DFT results

* BaSrS2O8 in R-3: PBEsol (remark: without LO-TO splitting) top zone-centre optical mode 1145 cm-1
* Ge1 O4 Zr1 in Cmmm, biaxially strained by +1.5% in the (001) plane: GAM (remark: without LO-TO splitting) top zone-centre optical mode 715 cm-1; vs experiment: unstrained Ge1 O4 Zr1 (I41/a): highest zone-centre phonon = 802 cm⁻¹ (powder, Raman spectroscopy)
* Ba1 Cs2 Mg2 S4 in C2/m: PBEsol (remark: without LO-TO splitting) top zone-centre optical mode 381 cm-1
* Al1 As2 B1 in P-4m2, biaxially strained by +0.5% in the (001) plane: PBEsol (remark: without LO-TO splitting) top zone-centre optical mode 600 cm-1